DFT results

When ordered Ga$_{0.75}$Al$_{0.25}$Sb [Pmm2] is calculated with r²SCAN, the V/N is 29.0 A^3/atom.
When CaMg5P4 [P-3m1] is calculated with PBEsol, the elastic constant C$_{13}$ is 31.59 GPa, the elastic constant C$_{33}$ is 100.9 GPa, the elastic constant C$_{44}$ is 38.79 GPa, the Hill-averaged Poisson ratio is 0.259, the longitudinal wave speed c$_L$ in a polycrystal is 6.815 km/s and the transverse sound velocity v$_t$ of the polycrystalline aggregate is 3.889 km/s.
We ran PET-OMAD-S (machine-learned potential) on W$_3$Nb [Immm] (pressurized to 8 GPa) and found that its V/N is 15.6 A^3/atom.
When InCu$_2$Mg$_3$ [P4/mmm] ((001) biaxial strain, ε = -1.5%) is calculated with r²SCAN (remark: doubtful: the k-mesh, or the interpolation on it, may be too coarse; without LO-TO splitting), the highest phonon wavenumber at q = 0 (without LO–TO splitting) is 266 1/cm.
When TiGe [Cmcm] is calculated with r²SCAN, the density of states within about 0.2 eV of the Fermi energy is 0.479 states/eV per atom, the Drude plasma energy ħω_p averaged over directions is 2.813 eV and the ⟨ρλ⟩ (orientational average) is 21.61 10⁻¹⁶ Ω m².
We ran LDA on PbNiRhCd [F$\bar{4}$3m] and found that its wavenumber of the lowest-lying optical phonon at the Brillouin zone centre (negative if imaginary) is 101.1 1/cm.
When MnCd$_4$Se$_2$Te$_3$ [Imm2] is calculated with PET-OMat-S (machine-learned potential) (remark: not the ground state), the Hill shear modulus is 13.58 GPa, the isotropic Young's modulus in the Voigt–Reuss–Hill (VRH) scheme is 36.50 GPa, the Hill-averaged Poisson ratio is 0.344, the longitudinal wave speed c$_L$ in a polycrystal is 3.283 km/s, the transverse sound velocity v$_t$ of the polycrystalline aggregate is 1.601 km/s and the θ$_D$ from the mean sound velocity is 167.3 K.
We ran HSE06 on AlB$_2$Sb$_3$ [P3m1] and found that its calculated VBM–CBM gap is 0.33 eV.
When ordered BaZn$_{0.5}$Cd$_{0.5}$ [P4/mmm] (in the Ba$_2$ZnIn lattice) is calculated with PBEsol, the density of states within about 0.2 eV of the Fermi energy is 0.735 states/eV per atom, the average v$_F$ is 5.559 10⁵ m/s, the Drude plasma energy ħω_p averaged over directions is 4.672 eV, the ħω_p,ab is 4.652 eV, the c-axis Drude plasma frequency is 4.711 eV and the ⟨ρλ⟩ (orientational average) is 14.86 10⁻¹⁶ Ω m².
We ran PBEsol on NaYO$_2$ (sodium yttrium oxide) [P6$_3$/mmc] (-1% strain applied along the [11$\bar{2}$0] axis) (remark: without LO-TO splitting) and found that its highest phonon wavenumber at q = 0 (without LO–TO splitting) is 523 1/cm.
When SnZrTiC [P6$_3$mc] is calculated with MACE-MPA-0 (machine-learned potential), the B$_0$ is 140 GPa.
We ran LAK on HfGe [P2$_1$/m] and found that its calculated VBM–CBM gap is 0.00 eV. As measured, HfGe (Pnma) has a band gap of 0 eV (metallic, no gap).
We ran HISS on Ag$_4$Mg$_2$CaSr$_5$ [I4/mmm] and found that its density of states within about 0.4 eV of the Fermi energy is 0.678 states/eV per atom.
We ran r²SCAN on Hf2Ru [I4/mmm] (on the lattice of Ti2Ru) and found that its phonon-limited basal-plane resistivity at 300 K is 8.518 μΩ·cm, its phonon resistivity ρ$_{ph}$ parallel to c at T = 300 K is 20.69 μΩ·cm, its electron-phonon mass enhancement parameter λ is 0.339 and its 300 K electron mean free path is 8.598 nm.
When Au$_3$Ti [Pm$\bar{3}$m] is calculated with LDA, the wavenumber of the lowest-lying optical phonon at the Brillouin zone centre (negative if imaginary) is 55.08 1/cm.
When ScAgCuIn [F-43m] is calculated with PET-OMat-S (machine-learned potential), the V/N is 18.1 A^3/atom.
When Sn$_5$Mg [P$\bar{6}$2m] (+2.25% strain applied along the [0001] axis) is calculated with HSE06 (remark: doubtful), the strain energy is 2.112 meV/atom.
We ran PBEsol on CuAu [Pmmn] and found that its transverse sound velocity v$_t$ of the polycrystalline aggregate is 1.426 km/s and its θ$_D$ from the mean sound velocity is 198.2 K.
When SnCrS$_2$ [R$\bar{3}$m] is calculated with PBEsol (remark: not the ground state), the B$_0$ is 69 GPa.
We ran r²SCAN on RbI (rubidium iodide) [P6$_3$/mmc] and found that its transverse sound velocity v$_t$ of the polycrystalline aggregate is 1.206 km/s and its θ$_D$ from the mean sound velocity is 108.3 K. Experiment gives RbI (Fm-3m) a transverse speed of sound of 1.198 km/s (298 K). Experiment gives RbI (NaCl type, Fm-3m) a Debye temperature of 99 K (298 K, diffraction, X-ray Debye-Waller factors).
When Mo$_2$ZrSiC$_4$ [P3m1] ((10$\bar{1}$0) biaxial strain, ε = -1%) is calculated with HSE06, the calculated VBM–CBM gap is 0.00 eV.
When CuBa$_2$O$_2$F [R$\bar{3}$m] ((0001) biaxial strain, ε = -1%) is calculated with HSE06, the calculated lowest direct bandgap is 3.940 eV.
When PtCu3 [Pm-3m] (+3% uniaxial strain along [110], other dimensions held) is calculated with PBEsol (remark: without LO-TO splitting), the highest phonon wavenumber at q = 0 (without LO–TO splitting) is 228 1/cm.
We ran r²SCAN0 on Ga$_4$AsP$_2$Sb [I$\bar{4}$] and found that its calculated VBM–CBM gap is 2.26 eV.